Simulation summary

GFN1-xTB (tight binding) run on NbWS2Se2 (P-6m2), +1.5% uniaxial strain along [0001] finished: V/N = 17.6 Å3/atom
vdW-DF run on FeSi (P63/mmc), started as wurtzite (remark: doubtful) finished: V/N = 16.6 Å3/atom
WC run on Au9In2Sn (P-3m1) finished: V/N = 18.2 Å3/atom
SevenNet-0+D3(BJ) (machine-learned potential) run on CdZnPt2F12 (P-1), -1.5% biaxial strain in the (001) plane finished: V/N = 13.2 Å3/atom
WC run on SnMoO4F2 (Pmmm), at 6 GPa finished: V/N = 14.9 Å3/atom
r2SCAN run on Hg5Se2Te3 (R3m), +1% biaxial strain in the (001) plane finished: V/N = 33.5 Å3/atom
PBEsol run on PbHgS2 (P3m1) (remark: doubtful) finished: V/N = 29.6 Å3/atom
PBE run on Y2Ni3Ge3Si2 (Ibam) finished: V/N = 16.0 Å3/atom
PBE+D3(BJ) run on BiAsSe2Te (R3m) finished: V/N = 26.6 Å3/atom
MACE-MPA-0 (machine-learned potential) run on MnCoPdNi (Pmm2) finished: V/N = 12.9 Å3/atom
LAK run on cubic SrTiO3, -0.5% uniaxial strain along [001] finished: V/N = 12.2 Å3/atom [lab value: unstrained SrTiO3 (Pm-3m): volume 11.91 Å³/atom (diffraction)]
PET-OMat-S (machine-learned potential) run on KAsO3 (Fd-3m), at 8 GPa finished: V/N = 12.0 Å3/atom [lab value: KAsO3 (P21/c) at ambient pressure: volume 17.39 Å³/atom (300 K, diffraction)]
rev-vdW-DF2 run on PbZnSe2 (P-6m2), at 2 GPa finished: V/N = 28.7 Å3/atom
MACE-MPA-0 (machine-learned potential) run on NiAg9 (P-6m2) finished: V/N = 17.4 Å3/atom
PBE+D3(BJ) run on In4Se3S (P-3m1), P-3m1 order with 0% unlike pairs finished: V/N = 28.4 Å3/atom
PBE run on TaWCo3Cu (R3m), +1% biaxial strain in the (0001) plane finished: V/N = 12.8 Å3/atom